Calculated properties

rVV10 run on AgP2S6V (P2/c, No. 13) (remark: not the ground state) finished: mean atomic volume = 20.8 Å3/atom [experimental value: volume = 20.47 Å³/atom (diffraction)]
PBEsol run on HfPtSr (P4/nmm, No. 129) (remark: without LO-TO splitting) finished: highest phonon wavenumber at q = 0 (without LO–TO splitting) = 162 cm⁻¹
LDA run on Be2Hg9MgS6Te6 (Cm, No. 8) (remark: doubtful: it includes the strain energy of another functional's geometry) finished: enthalpy of mixing ΔH_mix from the R3m end members BeHg3S2Te2 and MgHg3S2Te2 = -7.881 meV/atom
PBEsol+SOC run on neptunium dodecaboride (001) surface (Fm-3m, No. 225), thickness t = 3.7 Å finished: workfunction = 5.83 eV
HSE06 run on Sc6SiZn5 (Cmmm, No. 65), neutral Sc on the Zn site (site 2 of 3), supercell size: 36 atoms finished: electronic density of states near the Fermi level (within about 0.4 eV) = 0.556 states/eV per atom
vdW-DF run on Au2Ba (110) surface (I41/amd, No. 141), thickness t = 4.7 Å finished: workfunction = 2.22 eV
rev-vdW-DF2 run on AsIn5Sb4 (11-20) surface (R-3m, No. 166), thickness t = 4.2 Å (remark: doubtful: it includes the strain energy of another functional's geometry) finished: surface energy γ = 0.38 J/m^2
MACE-MPA-0 (machine-learned potential) run on AgPrSb2 (P4/nmm, No. 129) finished: mean atomic volume = 26.4 Å3/atom
SevenNet-0 (machine-learned potential) run on GeSe2Te3Y6 (C2/m, No. 12) finished: mean atomic volume = 27.0 Å3/atom
BEEF-vdW run on BaCo2LaO5 (P4/mmm, No. 123) finished: electronic density of states near the Fermi level (within about 0.4 eV) = 0.718 states/eV per atom, spin polarization near E_F = -56.16 %, maximum atom-resolved spin moment = 2.257 μ_B
MACE-MPA-0+D3(BJ) (machine-learned potential) run on AlAs3GaIn3Sb2 (Cm, No. 8) finished: heat of formation = -0.14 eV/atom
PET-MAD-S 1.6 (machine-learned potential) run on Te2Ti3 (I4/mmm, No. 139) (remark: doubtful: it includes the strain energy of another functional's geometry) finished: heat of formation = -0.64 eV/atom
MS0 run on Al3IrNb2 (10-10) surface (P63/mmc, No. 194), thickness t = 4.5 Å finished: workfunction = 3.76 eV
TASK run on Cu2MgS4Si (I-42m, No. 121) finished: calculated widest DOS gap near the Fermi level E_F = 2.897 eV, calculated E_LUMO − E_HOMO = 2.897 eV [experimental value: Cu2MgS4Si (orthorhombic, Pmn21): band gap = 3.2 eV]
PBEsol run on YB (R-3m) finished: electronic density of states near the Fermi level (within about 0.4 eV) = 0.718 states/eV per atom
LDA (VWN) run on InIrO4 (001) surface (P2/c, No. 13), thickness t = 5.3 Å (remark: doubtful: it includes the strain energy of another functional's geometry) finished: surface energy γ = 1.50 J/m^2
PBEsol run on CoGaLa3S7 (P63, No. 173), neutral Cu interstitial, supercell size: 24 atoms finished: total magnetic moment per cell = 5 μ_B, maximum atom-resolved spin moment = 2.017 μ_B
DD-RSH-CAM run on β-aluminium titanate finished: calculated widest DOS gap near the Fermi level E_F = 6.683 eV, calculated E_LUMO − E_HOMO = 6.683 eV
N12-SX run on K3Cl2I (P-3m1), (11-20) surface, 6.9 Å film finished: calculated minimum direct band gap = 4.267 eV
r2SCAN run on S3Sc5SeSi (Cm, No. 8) finished: transverse sound velocity v_t of the polycrystalline aggregate = 4.002 km s⁻¹, Debye temperature from elastic constants = 496.2 K
r2SCAN run on BrCl3Cs4 (Pm-3m, No. 221), S atom occupying a Br lattice site, on 1 of 4 sublattice sites (remark: doubtful) finished: maximum atom-resolved spin moment = 0.877 μ_B
vdW-DF-C09 run on Ge2SSb4Te7 (Pm, No. 6), neutral Sb-site vacancy (site 1 of 4), relative to the pure elements, supercell of 28 atoms (remark: doubtful: it includes the strain energy of another functional's geometry) finished: energy of formation = 1.64 eV
BEEF-vdW run on Cd2S5Se3Zn6 (P3m1, No. 156), neutral interstitial Zn, relative to the pure elements, supercell of 48 atoms (remark: doubtful: it includes the strain energy of another functional's geometry) finished: energy of formation = 2.41 eV
r2SCAN run on SnTe8Zr3 (P63mc, No. 186), neutral Ar interstitial, relative to the pure elements, supercell of 24 atoms finished: energy of formation = 1.94 eV